With hybrid DFT (HSE06), we obtain for olivine-type beryllium aluminate an electronic part of the relative permittivity (εel) of 2.97.
With revPBE, we obtain for α-silver orthovanadate a cell volume per atom of 16.8 Å^3/atom. When Ag3VO4 (C2/c) is measured, the volume is 14.58 Å³/atom (100 K, diffraction).
With CAM-B3LYP, we obtain for K3NaSn3Se8 (P4/nbm) (on the r2SCAN+rVV10 structure) a calculated smallest valence-to-conduction band separation at the same k-point of 4.98 eV.
With revPBE, we obtain for cesium manganese bromide (CsMnBr3) (P63/mmc) a lattice parameter a of 8.147 angstrom and a unit cell dimension c of 6.683 angstrom. As measured, it has a = 7.609 Å (CsNiCl3 type).
With r2SCAN+D3, we obtain for Al2Mo3O12 (P21/c) (remark: D3 may have made this false) an electronic part of the relative permittivity (εel) of 3.14.
Calculations on K2Sn2S5 (C2/c) (on the r2SCAN+rVV10 structure) with HSE06 with spin-orbit coupling yield a calculated Eg of 2.40 eV. When K2Sn2S5 (C2/c) is measured, the band gap is 2.36 eV (monoclinic).
Calculations on rock-salt PbSe (Fm-3m) with r2SCANh yield a cell volume per atom of 29.3 Å^3/atom. As measured, it has a volume of 28.71 Å³/atom (diffraction).
With DFT-PBEsol, we obtain for calcium magnesium silicide (CaMgSi) (Pnma) a lattice parameter a of 7.392 angstrom, a cell parameter along the b axis of 4.393 angstrom and a unit cell dimension c of 8.240 angstrom. Experiment gives it a = 7.441, b = 4.41, c = 8.292 Å (100 K, diffraction, on the paper's own axes).